First-principles data

ordered Ga0.75Al0.25P (Amm2, orthorhombic), (001) biaxial strain, ε = +2% by PBEsol+D3 => hole mass (harmonic mean over directions) 0.215 m_e
ordered Cd0.2Hg0.8Te (I-4m2, tetragonal), (100) biaxial strain, ε = -1.5% by PET-OMat-S+D3(BJ) (machine-learned potential) => volume 34.5 Å³ per atom
ordered MoS0.5Se1.5 (P3m1, trigonal), (0001) biaxial strain, ε = -0.75% by PBE+D3(BJ) => volume 18.9 Å³ per atom
MgCd3Hg3Te7 (R3m, rhombohedral), (0001) biaxial strain, ε = -1% by PBEsol => lattice constant a 4.555 Å, lattice constant c 79.17 Å, density 6.502 g/cm³, mean distance to the nearest neighbour 2.798 Å, shortest distance from Hg to its first shell of neighbours 2.805 Å, longest distance from Hg to its first shell of neighbours 2.822 Å
InGaN2 (Cm) by HSE06@PBE => calculated smallest direct gap 1.499 eV; vs measured: In0.5Ga0.5N (alloy, wurtzite, P63mc): band gap = 1.75 eV (film, 295 K, optical absorption)
Al2PAs (Pmn21), -0.8% biaxial strain in the (001) plane by PBEsol (remark: without LO-TO splitting) => highest zone-center phonon 424 cm⁻¹
HfSnO4 (P-4m2, tetragonal) by r2SCAN => calculated band gap 2.33 eV
anatase hafnium dioxide by SevenNet-0 (machine-learned potential) => formation energy -3.59 eV per atom; vs measured: HfO2 (P21/c): formation enthalpy = -1145 kJ/mol, or -3.955 eV/atom (298 K, Barin thermochemical tables)
EuAl2Si2 (P-3m1, trigonal), uniaxial [0001] strain of +1.5% by WC => calculated band gap 0.00 eV
fluorite-type barium fluoride, (110) biaxial strain, ε = -2% by MACE-MPA-0 (machine-learned potential) => energy relative to the unstrained cell 4.670 meV/atom, mean in-plane stress, positive in tension -1.814 GPa
Li3VS4 (P-43m, cubic) by PBEsol => formation energy -1.10 eV per atom
RuCo2NiSi8 (R3m, rhombohedral) by GFN1-xTB (tight binding) => volume 14.6 Å³ per atom
MgCd3Zn4O8 (P3m1, trigonal), (0001) biaxial strain, ε = -1% by PBEsol => strain normal to the (0001) plane 1.046 %
iron platinum (Imm2, orthorhombic), [100], [010] shear strain component = +3.6% by PBEsol => density of states within about 0.2 eV of the Fermi level 0.818 states/eV per atom, spin polarisation near the Fermi level -36.08 %, largest spin moment on one atom 2.973 μB, energy relative to the unstrained cell 8.186 meV/atom, shear stress 5.340 GPa; vs measured: unstrained FePt (CuAuI type, P4/mmm): ordered moment = 2.8 μB (for Fe, 300 K, ordered, moment parallel to c, neutron diffraction)
In4B4As3Bi5 (Pmm2, orthorhombic), lattice fixed to that of In4B4As3Sb5 by r2SCAN => density of states within about 0.4 eV of the Fermi level 0.207 states/eV per atom
ScIn2BN4 (Pm, monoclinic) by PET-MAD-S 1.6 (machine-learned potential) => lowest optical phonon at the zone centre (negative if imaginary) -547.9 cm⁻¹
In5Ga3Se8 (C2), on the lattice of In5Ga3Te8 by PBEsol => mean distance to the nearest neighbour 2.656 Å, mean distance from the Se site to its first shell of neighbours 2.763 Å
Hf3GeO8 (Pmm2, orthorhombic) by PET-MAD-S 1.6 (machine-learned potential) => volume 11.0 Å³ per atom
half-Heusler LiZnAs (F-43m) by LDA => lattice constant a 5.810 Å, density 4.986 g/cm³, mean distance to the nearest neighbour 2.516 Å; vs measured: a = 5.924 Å (fluorite), density = 4.58 g/cm³ (zincblende)
gallium(II) sulfide, ultrathin sheet by HSE06@PBE => ionization energy 6.45 eV
rock-salt lithium chloride, uniaxial [001] strain of -0.8% by HSE06@PBE => calculated smallest direct gap 7.896 eV; vs measured: unstrained LiCl (Fm-3m): band gap = 9.4 eV
Pb2BiTaO6 (R-3, rhombohedral), uniaxial [11-20] strain of +1% by PBE (remark: doubtful) => hole mass (harmonic mean over directions) 0.503 m_e
ordered W0.5Mo0.5 (Cmmm, orthorhombic), uniaxial [001] strain of -0.8% by AM05 => lowest optical phonon at the zone centre (negative if imaginary) 148.1 cm⁻¹
K5Cd2As3 (I4/mmm, tetragonal) by LDA => formation energy -0.34 eV per atom
InAlPBi (R3m), -3% biaxial strain in the (0001) plane by PBE (remark: doubtful) => density of states within about 0.2 eV of the Fermi level 0.041 states/eV per atom
1T-platinum diselenide (P-3m1, trigonal) by optB88-vdW (remark: doubtful: it relaxed to a cell whose proportions differ from the given one's by over 8%) => volume 22.2 Å³ per atom; vs measured: volume = 20.18 Å³/atom (diffraction)
Bi3SbSeTe5 (Cm, monoclinic) by PET-OMAD-S (machine-learned potential) => volume 32.2 Å³ per atom
V2WN3 (P-62c) by PET-OMAD-S (machine-learned potential) => shear modulus (Hill average) 226.3 GPa, Young's modulus (Hill average) 554.0 GPa, elastic constant C11 588.4 GPa, elastic constant C12 172.7 GPa, elastic constant C13 187.6 GPa, elastic constant C33 764.1 GPa
magnesium germanium phosphide (Pna21, orthorhombic) by PBEsol (remark: doubtful) => electron effective mass 0.42 electron masses
Cd2MgSe3 (I-4m2, tetragonal) by PET-OMAD-S (machine-learned potential) => lowest optical phonon at the zone centre (negative if imaginary) 39.01 cm⁻¹
Al2CTe (R3m, rhombohedral), [1-100], [0001] shear strain component = +4.5% by rev-vdW-DF2 => energy relative to the unstrained cell 2.650 meV/atom, shear stress 0.931 GPa
FeCoNi2 (Cm, monoclinic) by PBE => magnetic moment 1.38 μB per atom